First-principles data

Within LDA, Cd2PI [R3m] (-1.5% biaxial strain in the (0001) plane) is found to have a volume of 29.4 Å³ per atom. Within PET-OMat-S (machine-learned potential), ZrMoN2 [R-3m] is found to have a volume of 11.0 Å³ per atom. Hf3Zr5N8 [P-6m2] (P-6m2 order with 38% unlike pairs) was studied in LDA, where its volume equals 11.4 Å³ per atom. In the lab, unstrained BAs (F-43m) shows a volume of 13.63 Å³/atom (diffraction). c-boron arsenide (+0.5% biaxial strain parallel to (001)) was studied in PBE, where its volume equals 14.1 Å³ per atom. BaZr3O6 [P4/mmm] was studied in PBEsol, where its volume equals 13.9 Å³ per atom. Within LDA, Zr2PO [R-3m] (under an applied pressure of 7.5 GPa) is found to have a volume of 13.9 Å³ per atom. Within PET-OMat-S (machine-learned potential), BiAlO3 [R3m] is found to have a volume of 11.5 Å³ per atom. AlBNSb [P3m1] was studied in rev-vdW-DF2, where its volume equals 16.0 Å³ per atom.